DFT results

Within SevenNet-l3i5 (machine-learned potential), PbZrSr2O6 in P4/mmm is found to have a volume per atom of 15 Å³/atom.
Within DFT-PBEsol, BaCl2 in Pnma (-2.4% biaxial strain in the (001) plane) is found to have a unit cell dimension a of 7.575 angstrom, a lattice parameter b of 4.563 angstrom, a length of lattice vector c of 9.526 angstrom, a density ρ of 4.201 g cm⁻³, a ⟨dNN⟩ of 3.068 angstrom and a distance from barium to the closest atom in its first coordination shell of 3.025 angstrom. Experimentally, BaCl2 (Pnma) has a = 7.865, b = 4.731, c = 9.421 Å (quoted from Brackett et al., on the paper's own axes). Experimentally, unstrained BaCl2 (Pnma) has a density of 3.9 g/cm³ (298 K).
2H-aluminum monophosphide (-1% biaxial strain in the (0001) plane) was studied in DFT-PBEsol, where its min. optical phonon freq. at Γ (imag. as negative) equals 97.58 cm⁻¹ and its mean clamped-ion dielectric constant equals 8.418. In the lab, unstrained AlP (F-43m) shows an electronic permittivity of 7.54.
Within DFT-PBE, B2 TiCo in Pm-3m is found to have an electronic DOS in a window of about ±0.2 eV centered on the Fermi energy of 0.905 states/eV per atom, an average band velocity magnitude at EF of 3.395 10⁵ m/s, an electron spin polarization in an energy window around EF of 41.92 %, an isotropic shear modulus μ (Hill approximation) of 67.25 GPa, a Hill-averaged Young's modulus of 177.4 GPa and a C11 of 253.5 GPa. When it is measured, the shear modulus is 54 GPa, the Young's modulus is 143 GPa and the C11 is 203 GPa (rectangular parallelepiped resonance).
Within DFT (LDA), MnCrCl6 in R3 is found to have a volume per atom of 19 Å³/atom.
hcp iridium in P63/mmc was studied in DFT-PBE, where its density ρ equals 21.89 g cm⁻³, its ⟨dNN⟩ equals 2.737 angstrom, its unit cell dimension a equals 2.747 angstrom, its length of lattice vector c equals 4.462 angstrom and its minimum Ir–neighbor distance d_min equals 2.737 angstrom. Experiment gives Ir (Fm-3m) a density of 22.4 g/cm³ (298 K, rounded value).
Within DFT-PBE, PtCoFe2 in P2/m is found to have a net spin moment of 1.9 μB/atom.
Hg4Zn2Se3Te3 in Pm (+2% biaxial strain in the (100) plane) was studied in PET-OMat-S (machine-learned potential), where its strain energy per atom equals 4.937 meV per atom and its direction-averaged in-plane stress σip (positive for tension) equals 1.249 GPa.
MnP-type nickel monosilicide was studied in DFT-PBEsol, where its electronic DOS in a window of about ±0.2 eV centered on the Fermi energy equals 0.259 states/eV per atom.
B2NP in P3m1 (-0.5% uniaxial strain along [1-100]) was studied in BLYP, where its volume per atom equals 9 Å³/atom.
Within DFT-HSE06, ZnMnMg2O4 in P4mm (remark: not the ground state) is found to have a net spin moment of 0.6 μB/atom.
Within DFT-PBE, stannic selenide in Fd-3m is found to have a volume per atom of 28 Å³/atom. When SnSe2 (P-3m1) is measured, the volume is 25.73 Å³/atom (diffraction).